First-principles data

Ti6WMoC4 (R3m, no. 160); SOGGA; cell volume per atom: 12.5 A^3/atom
Sn3Pb3S2Se4 (C2), +0.5% biaxial strain in the (010) plane; PET-OMat-S (machine-learned potential); cell volume per atom: 28.2 A^3/atom
Ta2WAl (Fm-3m, no. 225); PET-OMAD-S (machine-learned potential); cell volume per atom: 16.5 A^3/atom
Au2Al (Cmc2_1, no. 36); WC; cell volume per atom: 16.9 A^3/atom
MgNiAgIn (F-43m, no. 216); MS-B86bl; cell volume per atom: 16.6 A^3/atom
orthorhombic WO3 (Pbcn, no. 60); HSE; cell volume per atom: 13.8 A^3/atom [experiment: WO3 (P21/c): volume 13.24 Å³/atom (diffraction)]
AgAuAl2O4 (P-6m2), at 5 GPa; r²SCAN; cell volume per atom: 10.8 A^3/atom
IrPb (P63/mmc); GGA-PBEsol; cell volume per atom: 20.7 A^3/atom [experiment: volume 19.21 Å³/atom (diffraction)]
Ba2GaNbO6 (Fm-3m); MACE-MPA-0+D3(BJ) (machine-learned potential); cell volume per atom: 13.3 A^3/atom
Sr4BiTeSBr (I-4m2); MACE-MPA-0 (machine-learned potential); cell volume per atom: 35.0 A^3/atom
HfMnFe6Al4 (C2/m, no. 12); r²SCAN (remark: doubtful: it relaxed to a cell whose proportions differ from the given one's by over 8%); cell volume per atom: 13.2 A^3/atom
BeCdSn2SbAs3 (Cm, no. 8), -3.6% biaxial strain in the (001) plane; r²SCAN; cell volume per atom: 25.5 A^3/atom
15R-SiC (R3m, no. 160), at 20 GPa; MEAM (force field); cell volume per atom: 9.6 A^3/atom [experiment: SiC (P3m1) at ambient pressure: volume 10.34 Å³/atom (diffraction)]
Zn4S2SeTe (I-42m, no. 121); vdW-DF3-opt2; cell volume per atom: 22.5 A^3/atom
Y2ZnTiO6 (R-3); GGA-PBEsol; cell volume per atom: 11.5 A^3/atom
RbNaMgSe2 (I-4m2); mBEEF; cell volume per atom: 29.3 A^3/atom